DFT results

the RPA on formation and cohesion (on PBE's orbitals) predicts that CaPdH2 in P4/mmm, #123 has a random-phase-approximation (RPA) formation energy of -0.50 eV per atom and an E_coh (RPA) of 2.94 eV per atom. the RPA on formation and cohesion (on PBEsol's orbitals) gives Rh2As in Fm-3m (remark: from grey As) a random-phase-approximation (RPA) formation energy of -0.45 eV per atom. the RPA on formation and cohesion (on PBEsol's orbitals) gives CuNbN2 in R-3m, #166 a random-phase-approximation (RPA) formation energy of -0.39 eV per atom. the RPA on formation and cohesion (on PBEsol's orbitals) gives YPb2 in Cmcm, #63 a random-phase-approximation (RPA) formation energy of -0.49 eV per atom and an E_coh (RPA) of 3.70 eV per atom. As measured, YPb2 (phase not stated) has a formation enthalpy of -111.7 kJ/mol (direct isoperibol calorimetry). the RPA on formation and cohesion (on PBEsol's orbitals) predicts that marcasite-type RuTe2 in Pnnm has a random-phase-approximation (RPA) formation energy of -0.41 eV per atom and an E_coh (RPA) of 4.01 eV per atom. In the lab, RuTe2 (Pa-3) shows a formation enthalpy of -121.1 kJ/mol (powder, 298.15 K, Knudsen effusion mass spectrometry at 860-1030 K). the RPA on formation and cohesion (on PBEsol's orbitals) gives potassium aurate(III) in Cmce, #64 a random-phase-approximation (RPA) formation energy of -0.84 eV per atom and an E_coh (RPA) of 3.05 eV per atom. the RPA on formation and cohesion (on PBEsol's orbitals) gives Mn5Si3-type Zr5Si3 in P63/mcm (remark: from hcp Zr) a random-phase-approximation (RPA) formation energy of -0.85 eV per atom. In experiments on it, the formation enthalpy is -138 kcal/mol (298 K). the RPA on formation and cohesion (on PBEsol's orbitals) predicts that B20 rhodium monosilicide in P213, #198 has a random-phase-approximation (RPA) formation energy of -0.76 eV per atom and an E_coh (RPA) of 5.63 eV per atom. When it is measured, the formation enthalpy is -122.17 kJ/mol.